moctezumite (PbUTe2O8): calculated and measured properties

Density. Calculations give 7.45 g/cm³ with r2SCAN+rVV10. Experiment gives 7.256 g/cm³ (moctezumite, calculated from X-ray cell) and 7.25 g/cm³ (moctezumite, X-ray).

Volume. Calculations give 15.38 Å³/atom with r2SCAN+rVV10. In the lab it is 15.80 Å³/atom (diffraction).